Tl3AsS4 (Pnma): calculated and measured properties

### Band gap
| source | value | notes |
|---|---|---|
| r2SCANh, on the r2SCAN+rVV10 structure | 2.24 eV | calculated |
| LDA | 0.93 eV | calculated |
| G0W0 from PBE, on the r2SCAN+rVV10 structure | 2.37 eV | calculated |
| r2SCAN0, on the r2SCAN+rVV10 structure | 3.04 eV | calculated |
| PBEsol | 1.21 eV | calculated |
| PBE0 | 3.34 eV | calculated |
| r2SCAN's gap plus its shift to 300 K, by PBEsol's harmonic phonons, and in part a learned potential's expansion of a structure that it relaxed and DFT didn't, on the r2SCAN structure | 1.62 eV | calculated |
| r2SCAN+rVV10 | 1.69 eV | calculated |
| r2SCAN, corrected for spin-orbit coupling | 1.83 eV | calculated |
| CAM-B3LYP, on the r2SCAN+rVV10 structure | 4.80 eV | calculated |
| PBE | 1.70 eV | calculated |
| r2SCAN | 1.91 eV | calculated |
| HSE06, on the r2SCAN+rVV10 structure | 2.18 eV | calculated |
| LAK, on the r2SCAN+rVV10 structure | 1.99 eV | calculated |
| expt. | 1.8 eV | - |

### Density
| source | value | notes |
|---|---|---|
| r2SCAN+rVV10 | 6.23 g/cm³ | calculated |
| expt. | 6.2 g/cm³ | - |
| expt. | 6.18 g/cm³ | fangite |

### Volume
| source | value | notes |
|---|---|---|
| r2SCAN | 28.54 Å³/atom | calculated |
| r2SCAN0 | 28.72 Å³/atom | calculated |
| PBE | 30.3 Å³/atom | calculated |
| PBE0 | 29.74 Å³/atom | calculated |
| r2SCANh | 28.6 Å³/atom | calculated |
| OFR2 | 27.14 Å³/atom | calculated |
| LDA | 24.98 Å³/atom | calculated |
| MS2 | 27.9 Å³/atom | calculated |
| PBEsol | 26.59 Å³/atom | calculated |
| vdW-DF3-opt2 | 27.36 Å³/atom | calculated |
| SCAN | 28.17 Å³/atom | calculated |
| rVV10 | 28.29 Å³/atom | calculated |
| vdW-DF-cx | 26.72 Å³/atom | calculated |
| HSE06 | 29.87 Å³/atom | calculated |
| expt. | 27.39 Å³/atom | diffraction |